Relaxed structures from a DFT study of interstitial Ar in MoTe2 (P63/mmc)

They can include metastable forms and reference structures, such as a clean host or a free molecule. Learned potentials proposed many of the starting structures, and made any amorphous part.

A periodic cell (ArMo18Te36), relaxed in r2SCAN+rVV10:
55
Lattice="10.6266 0 0 5.3133 9.2029 0 0 0 14.1809" pbc="T T T"
Te 10.631 4.088 1.844
Te 8.853 7.167 1.844
Te 12.401 7.165 1.845
Te 5.318 1.051 1.881
Te 3.566 4.089 1.882
Te 7.07 4.087 1.877
Te 1.892 1.096 1.977
Te 8.742 1.091 1.978
Te 5.313 7.03 1.98
Mo 8.853 5.113 3.647
Mo 12.395 5.112 3.649
Mo 10.621 8.184 3.648
Mo 3.594 2.08 3.734
Mo 7.032 2.087 3.733
Mo 10.627 2.06 3.668
Mo 5.32 5.049 3.735
Mo 7.097 8.176 3.669
Mo 14.146 8.17 3.674
Te 10.627 4.101 5.44
Te 8.863 7.158 5.441
Te 12.382 7.154 5.441
Te 1.777 1.029 5.463
Te 5.317 0.999 5.508
Te 8.855 1.03 5.462
Te 3.519 4.112 5.509
Te 7.117 4.112 5.511
Te 5.316 7.16 5.462
Te 3.556 2.049 8.733
Te 7.077 2.045 8.735
Te 10.624 2.042 8.712
Te 5.312 5.103 8.735
Te 8.822 5.091 8.663
Te 12.42 5.091 8.666
Te 7.085 8.173 8.711
Te 10.623 8.204 8.667
Te 14.162 8.174 8.711
Mo 10.619 4.153 10.439
Mo 8.908 7.116 10.441
Mo 12.345 7.122 10.441
Mo 1.793 1.032 10.5
Mo 5.318 1.019 10.526
Mo 8.842 1.027 10.506
Mo 3.545 4.092 10.526
Mo 7.086 4.09 10.527
Mo 5.313 7.143 10.506
Te 10.627 2.173 12.194
Te 7.198 8.111 12.195
Te 14.047 8.107 12.197
Te 3.538 2.038 12.329
Te 7.087 2.036 12.331
Te 5.309 5.115 12.33
Te 8.868 5.115 12.297
Te 12.374 5.113 12.293
Te 10.621 8.152 12.294
Ar 0 -0.001 14.177

A periodic cell (ArMo18Te36, charge +2), relaxed in r2SCAN+rVV10 with forces of up to 0.12 eV/Å left:
55
Lattice="10.6266 0 0 5.3133 9.2029 0 0 0 14.1809" pbc="T T T"
Te 2.173 0.678 1.485
Te 5.32 0.895 1.519
Te 8.933 7.215 1.53
Te 12.389 7.16 1.591
Te 8.726 0.879 1.706
Te 10.594 4.349 1.745
Te 3.465 3.951 1.778
Te 7.114 4.021 1.824
Te 5.314 7.123 1.754
Mo 6.769 1.74 3.525
Mo 3.715 1.831 3.525
Mo 9.081 2.877 3.525
Mo 5.237 5.06 3.527
Mo 12.471 5.322 3.53
Mo 8.829 5.497 3.528
Mo 7.189 7.996 3.522
Mo 14.025 7.988 3.529
Mo 10.645 8.149 3.527
Ar 11.212 1.835 3.552
Te 7.115 4.017 5.228
Te 8.716 0.88 5.349
Te 3.466 3.948 5.278
Te 10.585 4.359 5.313
Te 5.316 7.122 5.301
Te 5.327 0.898 5.533
Te 8.939 7.212 5.534
Te 12.393 7.16 5.466
Te 2.199 0.652 5.563
Te 3.53 2.018 8.842
Te 7.077 2.017 8.828
Te 10.612 2.016 8.809
Te 5.295 5.072 8.805
Te 8.839 5.076 8.83
Te 12.386 5.075 8.823
Te 7.06 8.136 8.844
Te 10.621 8.149 8.847
Te 14.164 8.145 8.822
Mo 1.75 0.997 10.619
Mo 5.315 1.002 10.623
Mo 8.858 0.995 10.615
Mo 3.538 4.07 10.619
Mo 7.063 4.067 10.614
Mo 10.618 4.056 10.618
Mo 5.295 7.106 10.618
Mo 8.847 7.12 10.619
Mo 12.402 7.122 10.615
Te 3.53 2.015 12.4
Te 7.084 2.022 12.408
Te 10.611 2.017 12.426
Te 5.298 5.072 12.43
Te 8.837 5.072 12.408
Te 12.388 5.077 12.411
Te 7.06 8.135 12.391
Te 10.623 8.144 12.391
Te 14.162 8.148 12.408

A periodic cell (ArMo18Te36, charge +2, atomic moments summing to 1.6 μB), relaxed in r2SCAN+rVV10 with forces of up to 0.11 eV/Å left:
55
Lattice="10.6266 0 0 5.3133 9.2029 0 0 0 14.1809" pbc="T T T"
Te 2.199 0.683 1.486
Te 5.318 0.931 1.514
Te 8.911 7.198 1.546
Te 12.369 7.154 1.639
Te 8.714 0.877 1.683
Te 3.484 3.974 1.749
Te 10.589 4.322 1.702
Te 5.31 7.115 1.749
Te 7.118 4.016 1.823
Mo 6.79 1.732 3.526
Ar 11.195 1.796 3.53
Mo 3.732 1.881 3.524
Mo 9.097 2.858 3.524
Mo 5.238 5.055 3.527
Mo 12.445 5.262 3.528
Mo 8.876 5.47 3.528
Mo 7.186 7.998 3.527
Mo 14.051 8.02 3.529
Mo 10.6 8.194 3.527
Te 7.119 4.014 5.229
Te 3.485 3.969 5.304
Te 5.312 7.113 5.31
Te 8.712 0.88 5.371
Te 10.589 4.32 5.35
Te 12.369 7.153 5.416
Te 5.319 0.929 5.538
Te 8.912 7.195 5.509
Te 2.207 0.682 5.567
Te 3.532 2.017 8.845
Te 7.08 2.017 8.832
Te 10.615 2.014 8.813
Te 5.3 5.073 8.808
Te 8.838 5.077 8.831
Te 12.389 5.079 8.825
Te 7.061 8.137 8.845
Te 10.619 8.147 8.84
Te 14.159 8.143 8.825
Mo 1.753 0.996 10.621
Mo 5.314 0.997 10.62
Mo 8.859 0.993 10.617
Mo 3.54 4.074 10.619
Mo 7.065 4.068 10.618
Mo 10.62 4.057 10.618
Mo 5.293 7.107 10.619
Mo 8.848 7.124 10.619
Mo 12.396 7.125 10.618
Te 3.532 2.018 12.399
Te 7.082 2.019 12.406
Te 10.613 2.018 12.424
Te 5.3 5.074 12.431
Te 8.839 5.078 12.407
Te 12.388 5.081 12.412
Te 7.06 8.136 12.395
Te 10.621 8.147 12.398
Te 14.158 8.144 12.41

A periodic cell (ArMo18Te36, charge -2), relaxed in r2SCAN+rVV10:
55
Lattice="10.6266 0 0 5.3133 9.2029 0 0 0 14.1809" pbc="T T T"
Te 10.631 4.157 1.631
Te 8.922 7.122 1.631
Te 12.327 7.106 1.62
Te 1.928 1.121 1.679
Te 8.664 1.113 1.689
Te 3.529 4.126 1.748
Te 7.147 4.142 1.665
Te 5.335 6.962 1.681
Te 5.33 1 1.76
Mo 3.594 2.091 3.53
Mo 7.013 2.219 3.531
Mo 10.614 2.34 3.527
Mo 5.406 5.002 3.534
Mo 8.935 5.159 3.528
Mo 12.294 5.164 3.531
Mo 7.35 8.027 3.525
Mo 10.626 8.043 3.529
Mo 13.882 7.974 3.533
Ar 15.924 9.198 3.52
Te 5.333 0.995 5.3
Te 3.531 4.12 5.316
Te 1.927 1.111 5.376
Te 8.669 1.111 5.361
Te 7.153 4.138 5.396
Te 10.63 4.153 5.428
Te 5.325 6.972 5.384
Te 8.92 7.124 5.425
Te 12.324 7.106 5.441
Te 3.533 2.042 8.815
Te 10.629 2.046 8.81
Te 7.078 2.051 8.809
Te 5.313 5.109 8.818
Te 8.852 5.114 8.827
Te 12.4 5.105 8.822
Te 7.084 8.178 8.814
Te 10.626 8.189 8.833
Te 14.171 8.184 8.828
Mo 1.768 1.018 10.617
Mo 5.315 1.05 10.619
Mo 8.85 1.042 10.614
Mo 3.546 4.081 10.615
Mo 7.081 4.079 10.617
Mo 10.635 4.09 10.616
Mo 12.407 7.149 10.618
Mo 5.327 7.158 10.62
Mo 8.851 7.165 10.618
Te 3.534 2.044 12.419
Te 7.083 2.048 12.422
Te 10.624 2.045 12.418
Te 5.314 5.105 12.414
Te 8.855 5.111 12.408
Te 12.402 5.104 12.413
Te 7.088 8.182 12.424
Te 10.629 8.187 12.401
Te 14.172 8.186 12.407

A periodic cell (ArMo18Te36, charge -1, atomic moments summing to 0.8 μB), relaxed in r2SCAN+rVV10:
55
Lattice="10.6266 0 0 5.3133 9.2029 0 0 0 14.1809" pbc="T T T"
Te 10.629 4.155 1.627
Te 8.926 7.124 1.629
Te 12.319 7.103 1.634
Te 5.329 1.004 1.746
Te 1.926 1.113 1.691
Te 8.68 1.1 1.68
Te 3.532 4.123 1.747
Te 7.14 4.141 1.705
Te 5.325 6.98 1.661
Mo 3.604 2.09 3.529
Mo 7.025 2.161 3.527
Mo 10.603 2.346 3.53
Mo 5.364 5.05 3.53
Mo 12.3 5.14 3.53
Mo 8.962 5.168 3.528
Mo 7.342 8.009 3.526
Mo 13.902 7.979 3.526
Mo 10.615 8.075 3.527
Ar 15.926 9.193 3.528
Te 5.33 1.001 5.311
Te 3.534 4.119 5.314
Te 1.928 1.109 5.366
Te 8.681 1.104 5.371
Te 7.143 4.137 5.351
Te 10.629 4.156 5.431
Te 5.325 6.981 5.4
Te 8.927 7.126 5.426
Te 12.321 7.107 5.421
Te 3.541 2.046 8.819
Te 7.078 2.049 8.818
Te 10.626 2.044 8.818
Te 5.313 5.109 8.82
Te 8.852 5.113 8.829
Te 12.4 5.109 8.828
Te 7.082 8.181 8.82
Te 10.626 8.186 8.83
Te 14.17 8.181 8.826
Mo 1.772 1.024 10.617
Mo 5.315 1.038 10.619
Mo 8.854 1.033 10.616
Mo 3.549 4.088 10.617
Mo 7.082 4.087 10.617
Mo 10.631 4.09 10.617
Mo 5.321 7.157 10.619
Mo 8.855 7.165 10.618
Mo 12.403 7.157 10.618
Te 3.54 2.045 12.416
Te 7.081 2.048 12.417
Te 10.625 2.043 12.415
Te 5.314 5.105 12.415
Te 8.854 5.111 12.407
Te 12.4 5.107 12.409
Te 7.085 8.182 12.417
Te 10.627 8.184 12.406
Te 14.17 8.182 12.41

A periodic cell (ArMo18Te36, charge +1, atomic moments summing to 0.9 μB), relaxed in r2SCAN+rVV10:
55
Lattice="10.6266 0 0 5.3133 9.2029 0 0 0 14.1809" pbc="T T T"
Te 5.317 1.051 1.927
Te 3.564 4.089 1.926
Te 7.071 4.087 1.919
Te 10.628 4.087 1.889
Te 8.851 7.168 1.887
Te 12.401 7.165 1.89
Te 1.885 1.093 2.013
Te 8.748 1.087 2.015
Te 5.312 7.038 2.017
Mo 10.626 2.057 3.717
Mo 8.853 5.114 3.695
Mo 12.393 5.111 3.696
Mo 7.095 8.177 3.717
Mo 10.62 8.181 3.697
Mo 14.147 8.17 3.723
Mo 3.588 2.078 3.777
Mo 7.037 2.084 3.776
Mo 5.32 5.054 3.776
Te 1.778 1.03 5.502
Te 5.319 1.002 5.534
Te 8.856 1.029 5.502
Te 3.522 4.112 5.535
Te 7.117 4.112 5.539
Te 10.628 4.099 5.477
Te 5.317 7.161 5.501
Te 8.863 7.159 5.478
Te 12.386 7.155 5.481
Te 8.822 5.091 8.634
Te 12.417 5.09 8.639
Te 10.621 8.202 8.641
Te 3.554 2.048 8.693
Te 7.076 2.043 8.696
Te 10.623 2.041 8.674
Te 5.311 5.103 8.697
Te 7.083 8.174 8.673
Te 14.161 8.172 8.673
Mo 10.619 4.148 10.397
Mo 8.902 7.118 10.398
Mo 12.35 7.125 10.398
Mo 1.793 1.032 10.452
Mo 5.319 1.022 10.478
Mo 8.844 1.026 10.457
Mo 3.546 4.092 10.478
Mo 7.086 4.089 10.479
Mo 5.313 7.146 10.458
Te 10.628 2.165 12.156
Te 12.375 5.114 12.247
Te 7.193 8.115 12.159
Te 14.054 8.11 12.161
Te 10.622 8.152 12.248
Te 3.539 2.038 12.286
Te 7.089 2.035 12.287
Te 5.311 5.115 12.286
Te 8.869 5.115 12.254
Ar 0 0 14.177

A periodic cell (ArMo18Te36, charge +2), relaxed in r2SCAN+rVV10 with forces of up to 0.10 eV/Å left:
55
Lattice="10.6266 0 0 5.3133 9.2029 0 0 0 14.1809" pbc="T T T"
Te 10.626 4.088 1.944
Te 8.851 7.165 1.944
Te 12.398 7.164 1.945
Te 5.316 1.049 1.981
Te 3.562 4.088 1.979
Te 7.068 4.087 1.974
Te 1.88 1.089 2.064
Te 8.753 1.083 2.065
Te 5.31 7.047 2.067
Mo 3.586 2.075 3.83
Mo 7.04 2.081 3.828
Mo 10.627 2.055 3.771
Mo 5.319 5.06 3.828
Mo 8.85 5.111 3.752
Mo 12.394 5.11 3.753
Mo 7.093 8.178 3.772
Mo 10.621 8.183 3.753
Mo 14.148 8.172 3.776
Te 1.78 1.031 5.535
Te 8.858 1.03 5.534
Te 10.63 4.099 5.511
Te 5.318 7.162 5.533
Te 8.863 7.16 5.511
Te 12.389 7.157 5.514
Te 5.321 1.001 5.572
Te 3.524 4.114 5.573
Te 7.116 4.112 5.577
Te 10.621 2.04 8.641
Te 8.822 5.091 8.597
Te 12.416 5.089 8.601
Te 7.082 8.173 8.64
Te 10.618 8.202 8.602
Te 14.159 8.172 8.64
Te 3.551 2.047 8.66
Te 7.076 2.043 8.663
Te 5.31 5.104 8.663
Mo 10.621 4.143 10.345
Mo 8.899 7.122 10.346
Mo 12.353 7.127 10.344
Mo 1.791 1.031 10.398
Mo 5.319 1.02 10.421
Mo 8.847 1.024 10.403
Mo 3.545 4.093 10.421
Mo 7.089 4.091 10.422
Mo 5.313 7.148 10.403
Te 10.629 2.157 12.106
Te 7.187 8.12 12.109
Te 14.06 8.114 12.111
Te 3.541 2.04 12.23
Te 7.089 2.037 12.231
Te 5.313 5.115 12.231
Te 8.87 5.116 12.2
Te 12.377 5.115 12.194
Te 10.623 8.153 12.194
Ar 0 0.001 14.177

A periodic cell (ArMo18Te36), relaxed in HSE06:
{"group": "P-1", "cell": {"a": 10.627, "b": 10.627, "c": 14.181, "alpha": 90.0, "beta": 90.0, "gamma": 120.0}, "sites": [["Ar", "1g", 0, 0.5, 0.5], ["Mo", "2i", 0.111, 0.0549, 0.7603], ["Mo", "2i", 0.1115, 0.7235, 0.7613], ["Mo", "2i", 0.1122, 0.3873, 0.7618], ["Mo", "2i", 0.2237, 0.6119, 0.2387], ["Mo", "2i", 0.2255, 0.2752, 0.2343], ["Mo", "2i", 0.2262, 0.9505, 0.2342], ["Mo", "2i", 0.4444, 0.0552, 0.7602], ["Mo", "2i", 0.4447, 0.3886, 0.7603], ["Mo", "2i", 0.4502, 0.7257, 0.7659], ["Te", "2i", 0.1085, 0.0538, 0.1111], ["Te", "2i", 0.1117, 0.7223, 0.1137], ["Te", "2i", 0.1118, 0.3888, 0.1138], ["Te", "2i", 0.1145, 0.0566, 0.3622], ["Te", "2i", 0.1178, 0.7352, 0.3568], ["Te", "2i", 0.1185, 0.3822, 0.3571], ["Te", "2i", 0.2213, 0.9438, 0.6349], ["Te", "2i", 0.2216, 0.6111, 0.8863], ["Te", "2i", 0.2217, 0.2776, 0.635], ["Te", "2i", 0.2222, 0.945, 0.8849], ["Te", "2i", 0.2228, 0.2766, 0.8851], ["Te", "2i", 0.2346, 0.6172, 0.6433], ["Te", "2i", 0.4439, 0.0569, 0.3626], ["Te", "2i", 0.4442, 0.3863, 0.3622], ["Te", "2i", 0.4445, 0.7221, 0.3651], ["Te", "2i", 0.4454, 0.7227, 0.1151], ["Te", "2i", 0.4468, 0.0537, 0.1107], ["Te", "2i", 0.4468, 0.3922, 0.111]]}

A periodic cell (ArMo18Te36, charge +2), relaxed in HSE06:
55
Lattice="10.6266 0 0 5.3133 9.2029 0 0 0 14.1809" pbc="T T T"
Te 2.188 0.655 1.519
Te 5.32 0.882 1.541
Te 8.943 7.226 1.543
Te 12.385 7.165 1.611
Te 8.707 0.875 1.746
Te 3.465 3.944 1.81
Te 7.117 4.025 1.849
Te 10.585 4.376 1.779
Te 5.308 7.121 1.78
Mo 3.722 1.816 3.525
Mo 6.769 1.751 3.525
Ar 11.21 1.839 3.549
Mo 9.081 2.888 3.526
Mo 5.237 5.061 3.527
Mo 12.475 5.331 3.531
Mo 8.823 5.504 3.53
Mo 7.193 7.979 3.522
Mo 14.021 7.98 3.53
Mo 10.647 8.145 3.528
Te 3.466 3.94 5.245
Te 7.116 4.021 5.203
Te 8.699 0.877 5.308
Te 10.577 4.382 5.279
Te 5.311 7.121 5.273
Te 12.389 7.163 5.449
Te 2.213 0.631 5.526
Te 5.328 0.886 5.512
Te 8.948 7.223 5.521
Te 10.613 2.017 8.84
Te 5.295 5.074 8.836
Te 12.386 5.077 8.848
Te 14.162 8.145 8.847
Te 3.531 2.015 8.86
Te 7.076 2.016 8.852
Te 8.84 5.079 8.854
Te 7.063 8.138 8.863
Te 10.621 8.149 8.861
Mo 1.753 0.998 10.619
Mo 5.314 0.998 10.621
Mo 8.858 0.996 10.616
Mo 3.537 4.067 10.618
Mo 7.066 4.067 10.615
Mo 10.619 4.057 10.619
Mo 5.298 7.109 10.618
Mo 8.851 7.124 10.619
Mo 12.398 7.124 10.616
Te 3.531 2.011 12.38
Te 7.081 2.019 12.383
Te 10.612 2.015 12.396
Te 5.298 5.072 12.399
Te 8.838 5.074 12.383
Te 12.388 5.077 12.386
Te 7.063 8.137 12.371
Te 10.623 8.144 12.377
Te 14.161 8.145 12.384

A periodic cell (ArMo18Te36, charge -2), relaxed in HSE06 with forces of up to 0.21 eV/Å left:
55
Lattice="10.6266 0 0 5.3133 9.2029 0 0 0 14.1809" pbc="T T T"
Te 12.316 7.098 1.647
Te 1.939 1.128 1.725
Te 8.654 1.113 1.739
Te 7.148 4.147 1.682
Te 10.626 4.158 1.655
Te 5.338 6.959 1.718
Te 8.924 7.113 1.653
Te 5.336 0.994 1.785
Te 3.528 4.134 1.774
Mo 3.613 2.103 3.529
Mo 7 2.238 3.529
Mo 10.614 2.33 3.528
Mo 5.409 4.995 3.532
Mo 8.931 5.155 3.528
Mo 12.284 5.159 3.53
Mo 7.344 8.028 3.527
Mo 10.62 8.036 3.527
Mo 13.893 7.97 3.531
Ar 15.927 9.198 3.522
Te 5.339 0.989 5.272
Te 1.94 1.121 5.33
Te 8.659 1.115 5.312
Te 3.529 4.13 5.289
Te 5.33 6.965 5.344
Te 7.153 4.143 5.378
Te 10.625 4.156 5.404
Te 8.925 7.115 5.401
Te 12.315 7.099 5.411
Te 3.534 2.042 8.837
Te 10.629 2.047 8.838
Te 7.076 2.052 8.833
Te 5.313 5.109 8.842
Te 8.853 5.114 8.848
Te 12.4 5.106 8.842
Te 7.084 8.178 8.84
Te 10.627 8.188 8.851
Te 14.171 8.183 8.852
Mo 1.771 1.02 10.618
Mo 5.315 1.046 10.619
Mo 8.85 1.042 10.614
Mo 3.545 4.083 10.615
Mo 7.084 4.083 10.618
Mo 10.637 4.093 10.616
Mo 5.327 7.157 10.621
Mo 8.854 7.165 10.618
Mo 12.405 7.15 10.617
Te 3.534 2.044 12.398
Te 7.082 2.049 12.402
Te 10.624 2.046 12.393
Te 5.314 5.102 12.393
Te 8.856 5.111 12.387
Te 12.402 5.104 12.393
Te 7.088 8.181 12.4
Te 10.629 8.186 12.381
Te 14.17 8.185 12.381

A periodic cell (ArMo18Te36, charge -1, net moment 1 μB), relaxed in HSE06 with forces of up to 0.18 eV/Å left:
55
Lattice="10.6266 0 0 5.3133 9.2029 0 0 0 14.1809" pbc="T T T"
Te 7.137 4.129 1.622
Te 12.302 7.097 1.604
Te 1.953 1.129 1.703
Te 8.697 1.121 1.736
Te 10.6 4.152 1.663
Te 5.325 6.978 1.73
Te 8.9 7.103 1.662
Te 5.379 0.982 1.818
Te 3.541 4.168 1.821
Ar 0.012 0.005 3.529
Mo 3.605 2.081 3.527
Mo 7.053 2.278 3.526
Mo 10.642 2.308 3.529
Mo 5.492 4.983 3.53
Mo 8.856 5.112 3.527
Mo 12.242 5.173 3.529
Mo 10.609 8.009 3.526
Mo 13.827 7.969 3.528
Mo 7.324 8.062 3.526
Te 5.381 0.981 5.234
Te 3.541 4.166 5.237
Te 8.695 1.121 5.316
Te 5.324 6.978 5.329
Te 1.955 1.128 5.352
Te 7.138 4.126 5.434
Te 10.598 4.152 5.394
Te 8.901 7.104 5.391
Te 12.301 7.097 5.451
Te 3.547 2.046 8.842
Te 7.079 2.046 8.844
Te 10.626 2.042 8.844
Te 5.31 5.111 8.843
Te 12.398 5.109 8.849
Te 7.08 8.183 8.845
Te 10.624 8.184 8.849
Te 14.168 8.181 8.848
Te 8.856 5.112 8.855
Mo 1.775 1.028 10.619
Mo 5.316 1.029 10.619
Mo 8.857 1.029 10.619
Mo 3.549 4.091 10.617
Mo 7.08 4.091 10.618
Mo 10.633 4.086 10.619
Mo 5.317 7.158 10.619
Mo 8.856 7.168 10.618
Mo 12.398 7.16 10.618
Te 3.546 2.048 12.395
Te 7.08 2.045 12.394
Te 10.626 2.04 12.394
Te 5.31 5.108 12.393
Te 8.855 5.113 12.382
Te 12.4 5.108 12.387
Te 7.082 8.182 12.392
Te 10.624 8.183 12.388
Te 14.168 8.18 12.39

A periodic cell (ArMo18Te36, charge +2), relaxed in HSE06 with forces of up to 0.11 eV/Å left:
55
Lattice="10.6266 0 0 5.3133 9.2029 0 0 0 14.1809" pbc="T T T"
Te 5.317 1.05 2.02
Te 3.564 4.088 2.02
Te 7.067 4.085 2.015
Te 10.626 4.089 1.984
Te 8.851 7.165 1.984
Te 12.397 7.163 1.985
Te 1.868 1.083 2.087
Te 8.763 1.076 2.09
Te 5.31 7.057 2.092
Mo 3.581 2.072 3.843
Mo 7.044 2.078 3.843
Mo 10.625 2.056 3.788
Mo 5.318 5.065 3.844
Mo 8.85 5.111 3.773
Mo 12.393 5.109 3.774
Mo 7.093 8.177 3.788
Mo 10.62 8.182 3.774
Mo 14.146 8.17 3.794
Te 1.779 1.031 5.542
Te 8.86 1.03 5.542
Te 10.629 4.1 5.524
Te 5.319 7.165 5.542
Te 8.863 7.16 5.524
Te 12.387 7.156 5.527
Te 5.321 1.004 5.576
Te 3.526 4.112 5.577
Te 7.114 4.111 5.582
Te 3.552 2.047 8.648
Te 10.621 2.038 8.633
Te 8.825 5.092 8.592
Te 12.413 5.09 8.597
Te 7.08 8.173 8.632
Te 10.618 8.199 8.599
Te 14.16 8.172 8.633
Te 7.076 2.043 8.65
Te 5.31 5.103 8.65
Mo 10.621 4.138 10.33
Mo 8.895 7.125 10.331
Mo 12.359 7.131 10.331
Mo 1.794 1.033 10.38
Mo 5.32 1.021 10.4
Mo 8.847 1.026 10.386
Mo 3.546 4.094 10.4
Mo 7.089 4.091 10.402
Mo 5.314 7.147 10.387
Te 10.629 2.146 12.083
Te 7.176 8.127 12.085
Te 14.071 8.12 12.087
Te 3.542 2.04 12.189
Te 7.088 2.037 12.19
Te 5.313 5.114 12.19
Te 8.873 5.117 12.159
Te 12.376 5.115 12.154
Te 10.622 8.153 12.154
Ar 0 0 14.177

A periodic cell (ArMo18Te36), relaxed in DD-RSH-CAM:
{"group": "P-1", "cell": {"a": 10.627, "b": 10.627, "c": 14.181, "alpha": 90.0, "beta": 90.0, "gamma": 120.0}, "sites": [["Ar", "1g", 0, 0.5, 0.5], ["Mo", "2i", 0.1109, 0.0548, 0.7587], ["Mo", "2i", 0.1116, 0.7236, 0.7599], ["Mo", "2i", 0.1124, 0.3871, 0.7604], ["Mo", "2i", 0.2239, 0.612, 0.2401], ["Mo", "2i", 0.2259, 0.275, 0.2356], ["Mo", "2i", 0.2266, 0.9512, 0.2355], ["Mo", "2i", 0.4444, 0.0552, 0.7586], ["Mo", "2i", 0.4447, 0.3886, 0.7587], ["Mo", "2i", 0.4508, 0.7261, 0.7646], ["Te", "2i", 0.1084, 0.0537, 0.112], ["Te", "2i", 0.1119, 0.7225, 0.1149], ["Te", "2i", 0.1119, 0.3886, 0.115], ["Te", "2i", 0.1144, 0.0566, 0.364], ["Te", "2i", 0.1181, 0.7358, 0.3581], ["Te", "2i", 0.1189, 0.3819, 0.3583], ["Te", "2i", 0.2212, 0.9437, 0.633], ["Te", "2i", 0.2215, 0.2776, 0.6332], ["Te", "2i", 0.2218, 0.6113, 0.8851], ["Te", "2i", 0.2222, 0.9451, 0.8837], ["Te", "2i", 0.2228, 0.2766, 0.8839], ["Te", "2i", 0.2351, 0.6174, 0.642], ["Te", "2i", 0.444, 0.0569, 0.3644], ["Te", "2i", 0.4444, 0.3865, 0.364], ["Te", "2i", 0.4444, 0.722, 0.3669], ["Te", "2i", 0.4455, 0.7227, 0.1163], ["Te", "2i", 0.4469, 0.0536, 0.1116], ["Te", "2i", 0.4469, 0.3923, 0.1119]]}

A periodic cell (ArMo18Te36, charge +2), relaxed in DD-RSH-CAM:
55
Lattice="10.6266 0 0 5.3133 9.2029 0 0 0 14.1809" pbc="T T T"
Te 2.183 0.661 1.509
Te 5.321 0.885 1.534
Te 8.942 7.223 1.54
Te 12.385 7.167 1.606
Te 8.712 0.873 1.742
Te 3.464 3.943 1.807
Te 7.114 4.025 1.846
Te 10.589 4.373 1.774
Te 5.31 7.122 1.777
Mo 6.771 1.749 3.525
Mo 3.722 1.816 3.525
Ar 11.208 1.839 3.547
Mo 9.08 2.885 3.525
Mo 5.236 5.061 3.527
Mo 12.475 5.332 3.531
Mo 8.824 5.5 3.53
Mo 7.195 7.983 3.523
Mo 14.021 7.98 3.53
Mo 10.648 8.147 3.528
Te 3.466 3.939 5.249
Te 7.113 4.02 5.206
Te 8.704 0.875 5.312
Te 10.581 4.378 5.284
Te 5.313 7.122 5.277
Te 2.207 0.64 5.537
Te 5.329 0.889 5.519
Te 8.946 7.22 5.522
Te 12.388 7.166 5.455
Te 7.076 2.017 8.848
Te 10.612 2.017 8.835
Te 5.295 5.073 8.83
Te 8.84 5.079 8.85
Te 12.386 5.076 8.844
Te 14.163 8.145 8.842
Te 3.53 2.015 8.857
Te 7.062 8.138 8.86
Te 10.621 8.149 8.859
Mo 1.752 0.998 10.619
Mo 5.315 0.999 10.622
Mo 8.859 0.996 10.615
Mo 3.538 4.068 10.618
Mo 7.065 4.068 10.614
Mo 10.619 4.057 10.619
Mo 5.297 7.108 10.618
Mo 8.85 7.124 10.619
Mo 12.4 7.124 10.616
Te 3.53 2.011 12.383
Te 7.082 2.019 12.388
Te 10.611 2.015 12.401
Te 5.297 5.072 12.405
Te 8.837 5.073 12.388
Te 12.388 5.076 12.391
Te 7.062 8.136 12.375
Te 10.623 8.143 12.379
Te 14.162 8.145 12.388

A periodic cell (ArMo18Te36, charge -2), relaxed in DD-RSH-CAM with forces of up to 0.13 eV/Å left:
55
Lattice="10.6266 0 0 5.3133 9.2029 0 0 0 14.1809" pbc="T T T"
Te 10.627 4.157 1.649
Te 8.923 7.114 1.648
Te 12.319 7.1 1.641
Te 1.939 1.129 1.715
Te 8.655 1.117 1.728
Te 7.148 4.146 1.681
Te 5.338 6.956 1.712
Te 5.334 0.994 1.78
Te 3.526 4.134 1.77
Mo 3.608 2.1 3.529
Mo 7.002 2.23 3.529
Mo 10.615 2.331 3.528
Mo 5.406 4.996 3.532
Mo 8.933 5.155 3.528
Mo 12.284 5.16 3.53
Mo 7.345 8.03 3.527
Mo 10.62 8.037 3.527
Mo 13.894 7.975 3.531
Ar 15.928 9.199 3.522
Te 5.338 0.988 5.276
Te 1.941 1.121 5.34
Te 8.66 1.119 5.322
Te 3.527 4.13 5.294
Te 7.154 4.142 5.379
Te 10.625 4.155 5.41
Te 5.33 6.962 5.351
Te 8.925 7.116 5.407
Te 12.318 7.101 5.416
Te 3.533 2.042 8.833
Te 10.629 2.047 8.832
Te 7.076 2.052 8.829
Te 5.313 5.109 8.837
Te 8.853 5.114 8.844
Te 12.4 5.105 8.838
Te 7.083 8.177 8.835
Te 10.626 8.188 8.848
Te 14.171 8.183 8.849
Mo 1.77 1.019 10.618
Mo 5.315 1.048 10.62
Mo 8.85 1.043 10.614
Mo 3.546 4.083 10.615
Mo 7.084 4.082 10.618
Mo 10.636 4.092 10.616
Mo 12.405 7.149 10.617
Mo 5.327 7.157 10.622
Mo 8.854 7.165 10.618
Te 3.533 2.043 12.402
Te 7.082 2.049 12.407
Te 10.623 2.046 12.398
Te 5.314 5.102 12.397
Te 8.856 5.11 12.391
Te 12.402 5.103 12.396
Te 7.088 8.181 12.405
Te 10.628 8.185 12.384
Te 14.171 8.185 12.385
